First-principles data

Within DFT-r2SCAN, FeLi4Sb2 (P-4m2, #115) is found to have an average volume per atom of 18.3 A^3/atom.

Within DFT-r2SCAN, Ba2Cu3O6Sr (C2/m, #12) is found to have an average volume per atom of 14.9 A^3/atom.

Within optB86b-vdW, Br4NaY (I4_1/a, #88) is found to have an average volume per atom of 29.3 A^3/atom.

K2PbPt3 (P6_3/mmc, #194) was studied in DFT-r2SCAN, where its average volume per atom equals 21.8 A^3/atom.

Within DFT-r2SCAN, Fe2Mn2N (P4/mmm, #123) is found to have an average volume per atom of 11.7 A^3/atom.

Within DFT-r2SCAN, AlF2 (Amm2, #38) (NSP calculation) is found to have an average volume per atom of 14.1 A^3/atom.

BaMo2(PO4)3 (Cc) was studied in r2SCAN+U, where its average volume per atom equals 14.2 A^3/atom. As measured, BaMo2(PO4)3 (R-3c) has a volume of 13.52 Å³/atom (diffraction).

Cl3H2NZn2 (C2, #5) was studied in DFT-r2SCAN, where its average volume per atom equals 17.6 A^3/atom.

Y4NiAs (P21/m) was studied in DFT-r2SCAN, where its average volume per atom equals 24.6 A^3/atom.

BeO3Si (Cmce, #64) was studied in DFT-r2SCAN, where its average volume per atom equals 10.5 A^3/atom.

FeSI (I212121) was studied in DFT-r2SCAN, where its average volume per atom equals 31.8 A^3/atom.

Within DFT-HSE06, AuBaSb (P6_3/mmc, #194) is found to have an average volume per atom of 31.2 A^3/atom. In the lab, it shows a volume of 30.26 Å³/atom (293 K, diffraction).

BeLiPd (P4mm, #99) was studied in DFT-r2SCAN, where its average volume per atom equals 13.0 A^3/atom.

H3Zr (R-3c, #167) was studied in DFT-r2SCAN, where its average volume per atom equals 7.5 A^3/atom.

Within DFT-r2SCAN, CoRhSi2 (P2_1, #4) is found to have an average volume per atom of 11.8 A^3/atom.

Within DFT-r2SCAN, GeMnYb (Pnma, #62) is found to have an average volume per atom of 20.0 A^3/atom. Experiment gives it a volume of 20.85 Å³/atom (diffraction).

Within DFT-r2SCAN, F4KTl (I4_1/a, #88) is found to have an average volume per atom of 15.7 A^3/atom.

Within r2SCAN+rVV10, BaGeIn2S6 (P1, #1) is found to have an average volume per atom of 25.3 A^3/atom.

K4MgO12Te3 (P1, #1) was studied in DFT-r2SCAN, where its average volume per atom equals 15.2 A^3/atom.

B2BeMn6 (I4/mcm, #140) was studied in DFT-r2SCAN, where its average volume per atom equals 9.7 A^3/atom.

Within DFT-r2SCAN, GdNa3O3 (P-31m, #162) is found to have an average volume per atom of 14.6 A^3/atom.

Within r2SCAN+rVV10, HgIn2S3Se (Ima2, #46) is found to have an average volume per atom of 23.9 A^3/atom.

GaNiPt2 (I4/mmm, #139) was studied in DFT-r2SCAN, where its average volume per atom equals 13.8 A^3/atom.

CaF5Li3 (Immm, #71) was studied in DFT-r2SCAN, where its average volume per atom equals 10.4 A^3/atom.